Compound & Space group & System & Functional & Remark & Result & experiment \\
\hline
orthorhombic N & C2221 & under 2 GPa pressure & PET-OMAD-S+D3(BJ) (machine-learned potential) & - & average volume per atom 16.2 Å^3/atom & - \\
trigonal Zr2SnS6 & P-3m1 & -2.4% (0001) biaxial strain & CAM-B3LYP & - & computed electronic band gap 4.22 eV & - \\
cubic NpMn2 & Fd-3m & - & r2SCAN-L & - & density of states within about 0.2 eV of the Fermi energy 1.411 states/eV per atom; spin polarisation near the Fermi level 9.86 %; largest single-site spin moment (m_max) 1.705 μB & NpMn2 (Laves phase, Fd-3m): ordered moment 0.3 μB (polycrystal, for Np, 5 K, approximate, in applied field, neutron diffraction) \\
cubic NpH2 & Fm-3m & biaxially strained by +2.4% in the (001) plane, cell otherwise fixed & DFT (PBEsol) & not the ground state & avg. NN distance r_NN 2.263 Å; shortest Np–neighbor distance in the first coordination shell 2.263 Å; longest Np–neighbour distance in the first coordination sphere 2.263 Å & - \\
tetragonal Zr3NbCN3 & P4/mmm & - & MACE-MPA-0 (machine-learned potential) & - & elastic stiffness constant C44 110.0 GPa; Voigt-Reuss-Hill Poisson ratio ν_VRH 0.280; longitudinal sound velocity v_l (polycrystalline) 7.932 km/s; transverse elastic wave velocity in the polycrystal 4.388 km/s; Debye temperature from elastic constants 635.7 K & - \\
NbS3-I & P-1 & +4.5% shear deformation between [100] and [010] & HSE06+D3 & - & computed direct band gap 1.497 eV; total energy per atom referenced to zero strain 4.365 meV per atom; shear stress 1.636 GPa & unstrained NbS3 (type II, P21/m): band gap 0.38 eV (Peierls (CDW) gap 2Δ, below the Peierls transition, resistivity) \\
orthorhombic Hf6Co4Cu5Au & Amm2 & under 12 GPa pressure & HSE06 hybrid DFT & - & average volume per atom 14.6 Å^3/atom & - \\
orthorhombic Hf3AlC & Cmcm & - & DFT (PBEsol) & - & average volume per atom 17.0 Å^3/atom & - \\
Sc3Ga3WO12 & R3 & - & OFR2 & - & harmonic mean of the directional hole effective masses 2.771 m_e & - \\
Nb3Mo2VC2N4 & Cm & - & HSE12s & - & computed electronic band gap 0.00 eV & - \\
trigonal AlB5N6 & P3m1 & -1.2% (10-10) biaxial strain & DFT (PBEsol) & - & total energy per atom referenced to zero strain 5.927 meV per atom; average in-plane normal stress (+ tensile, − compressive) -11.10 GPa & - \\
orthorhombic RbGaTe2 & Ama2 & - & HSEsol & - & computed direct band gap 2.077 eV; harmonic mean of the directional hole effective masses 0.759 m_e & - \\
hexagonal Xe & P63/mmc & - & HSE06+D3 & without LO-TO splitting & highest phonon wavenumber at q = 0 (without LO–TO splitting) 32 cm-1 & - \\
trigonal Co2Al3 & P-3m1 & - & r2SCAN meta-GGA & - & elastic stiffness constant C33 321.2 GPa; elastic stiffness constant C44 85.93 GPa; Voigt-Reuss-Hill Poisson ratio ν_VRH 0.255; longitudinal sound velocity v_l (polycrystalline) 7.417 km/s; transverse elastic wave velocity in the polycrystal 4.253 km/s; Debye temperature from elastic constants 593.5 K & - \\
monoclinic PtCuF4 & C2/m & with the lattice vectors of PtAgF4 & PBEsol+DMFT & - & largest paramagnetic-state d-shell local moment at long times 0.983 μB; largest instantaneous d-shell magnetic moment 0.998 μB & - \\
LiOsAs2O6 & R3 & - & DFT (PBEsol) & - & average volume per atom 13.1 Å^3/atom & - \\
Pt2Zr2O & P4/mmm & - & r2SCAN meta-GGA & - & elastic stiffness constant C33 314.3 GPa; elastic stiffness constant C44 51.86 GPa; Voigt-Reuss-Hill Poisson ratio ν_VRH 0.412; longitudinal sound velocity v_l (polycrystalline) 4.433 km/s; transverse elastic wave velocity in the polycrystal 1.710 km/s; Debye temperature from elastic constants 229.4 K & - \\
rock-salt NbC & Fm-3m & - & AM05 & - & average volume per atom 11.0 Å^3/atom & volume 11.16 Å³/atom (diffraction) \\
CaPt2ZnSi & P4/nmm & - & r2SCAN+D3(BJ) & - & heat of formation -0.95 eV atom⁻¹ & - \\
tetragonal Mg2Sc2Cu & I4/mmm & - & DFT-LDA & - & computed electronic band gap 0.00 eV & - \\
tetragonal Fe5Si7 & I4mm & -3% (001) biaxial strain & AM05 & - & density of states within about 0.4 eV of the Fermi energy 0.803 states/eV per atom; spin polarisation near the Fermi level -20.69 %; largest single-site spin moment (m_max) 0.506 μB & - \\
cubic MnTcF6 & Fm-3m & without spin polarization & r2SCAN meta-GGA & - & average volume per atom 14.2 Å^3/atom & - \\
hexagonal LaFe2Ga & P63/mmc & with the lattice vectors of LaFe2Si & HSE06 hybrid DFT & - & density of states within about 0.2 eV of the Fermi energy 0.398 states/eV per atom; spin polarisation near the Fermi level 33.65 %; largest single-site spin moment (m_max) 2.845 μB & - \\
CaPb3 & Pm-3m & -3% biaxial strain in the (001) plane, other dimensions held & DFT (PBEsol) & without LO-TO splitting & highest phonon wavenumber at q = 0 (without LO–TO splitting) 172 cm-1 & - \\
Hf3PN & Cmcm & - & SevenNet-l3i5 (machine-learned potential) & without LO-TO splitting & highest phonon wavenumber at q = 0 (without LO–TO splitting) 524 cm-1 & - \\
tetragonal CaHfNb2O8 & I-4m2 & - & r2SCAN meta-GGA & - & average volume per atom 13.7 Å^3/atom & - \\
trigonal Ca3Au2Mg2Sb4 & P-3m1 & - & DFT (PBEsol) & - & heat of formation -0.77 eV atom⁻¹ & - \\
triclinic C10H15N3S8 & P1 & - & rVV10 & - & average volume per atom 12.7 Å^3/atom & - \\
monoclinic Au5Sn & P2/m & - & HSE12 & doubtful & density of states within about 0.2 eV of the Fermi energy 0.252 states/eV per atom & - \\
trigonal ordered In0.875Ga0.125Se0.5S0.5 & P3m1 & +1.5% (0001) biaxial strain & DFT-LDA & - & computed electronic band gap 0.24 eV & - \\
monoclinic ordered Sn0.5Ge0.5S0.5Se0.5 & Pm & +0.75% shear deformation between [100] and [001] & GLLB-SC & - & harmonic mean of the directional hole effective masses 0.860 m_e & - \\
tetragonal TaRu2Al5 & I4/mmm & under 6 GPa pressure & PBEsol+DMFT & - & largest paramagnetic-state d-shell local moment at long times 0.090 μB; largest instantaneous d-shell magnetic moment 1.350 μB; quasiparticle mass enhancement 1/Z 1.066 & - \\